Copper at the nickel position (Cu_Ni) (next to 4 Mn and 8 Ni) in Ni5PtMn2 [P4/mmm, #123] (doped with 20% copper) was studied in MS2, where its density of states within about 0.4 eV of the Fermi energy equals 0.550 states/eV per atom, its DOS spin polarization near EF equals -15.71 %, its cell spin magnetic moment equals 10.41 μ_B and its largest on-site spin moment equals 3.618 μ_B.

Within PBE, the (010) surface of TaNbP4 [Cm] (4.9 Å film) (remark: doubtful: it includes the strain energy of another functional's geometry) is found to have a surface energy γ of 1.97 J/m2.

Within r²SCAN+D3(BJ), perovskite potassium magnesium trifluoride is found to have an atomic volume of 12.4 A^3/atom. Experimentally, KMgF3 (Pm-3m) has a volume of 12.70 Å³/atom (diffraction).

Within PBEsol, a Ga2BSbAs2(11-20) slab [P3m1, #156] (7.8 Å thick film) is found to have an electron affinity (EA) of 4.26 eV.